Calculations on Zn5MgS6 [R3, rhombohedral] with HSE06@PBE yield a calculated smallest direct gap of 3.562 eV.
With PBE+D3(BJ), we obtain for a two-dimensional structure of Cd2AsI (at the lattice parameters of Cd2AsBr) a calculated smallest direct gap of 0.301 eV.
Calculations on SnGe2O6 [C222, orthorhombic] with HSE06@PBE yield a calculated smallest direct gap of 4.572 eV.
Calculations on ice VIII (water) (under biaxial strain of -0.5% in the (001) plane) with GW (G₀W₀@PBE) yield a calculated smallest direct gap of 8.900 eV. Experiment gives unstrained H2O (ice, P63/mmc) an optical gap of 7.4 eV (ultraviolet absorption edge).
Calculations on MgO [Fm-3m] (+3% biaxial strain in the (001) plane) with HSE06@PBE yield a calculated smallest direct gap of 6.019 eV. When unstrained MgO (Fm-3m) is measured, the band gap is 8.0 eV (probably optical gap).
With DFT (LDA), we obtain for boron nitride [Fmm2, orthorhombic] ((010) plane strained biaxially by +2.4%, remaining dimensions unchanged) a calculated smallest direct gap of 4.173 eV. When BN (hexagonal (layered), P63/mmc) is measured, the smallest direct gap is 6.42 eV (film, 300 K, photocurrent excitation spectroscopy).
Calculations on beta-bismuth monoiodide with r2SCAN0 yield a calculated smallest direct gap of 1.971 eV. In the lab, it shows a band gap of 0.14 eV (ARPES on cleaved).
With WC, we obtain for Li16Sb2N8O [R-3, rhombohedral] a calculated smallest direct gap of 2.342 eV.
With PBE0@PBE, we obtain for ZnSnO3 [C2/m] (+0.8% biaxial strain in the (100) plane) a calculated smallest direct gap of 3.070 eV. Experiment gives unstrained ZnSnO3 (R-3) an optical gap of 3.7 eV (at an unstated temperature, by optical absorption).
Calculations on InAl2As2Sb [Imm2] with hybrid DFT (HSE06) yield a calculated smallest direct gap of 1.081 eV.
With PBE0, we obtain for ordered MoS0.5Se1.5 [P3m1, trigonal] a calculated smallest direct gap of 2.373 eV.
Calculations on AlN [Fm-3m] (at 3 GPa) with GW (G₀W₀@PBE) yield a calculated smallest direct gap of 7.358 eV. In the lab, AlN (F-43m) shows a smallest direct gap of 5.93 eV (film, spectroscopic ellipsometry).
With HSE06@PBE, we obtain for GeSi5N8 [Pm] (-1% biaxial strain in the (001) plane) a calculated smallest direct gap of 5.854 eV.
Calculations on ordered In0.5Ga0.5AlO3 [R3, rhombohedral] (+3% strain along the [11-20] axis, no transverse cell relaxation) with DFT (PBE) yield a calculated smallest direct gap of 2.662 eV.
Calculations on rutile GeO2 [P42/mnm] (+1% biaxial strain in the (001) plane, other dimensions held) with hybrid DFT (HSE06) yield a calculated smallest direct gap of 2.964 eV. Experiment gives unstrained GeO2 (rutile, P42/mnm) a band gap of 4.68 eV.
With DFT (PBEsol), we obtain for caesium calcium bromide [P6_3/mmc, hexagonal] a calculated smallest direct gap of 4.107 eV.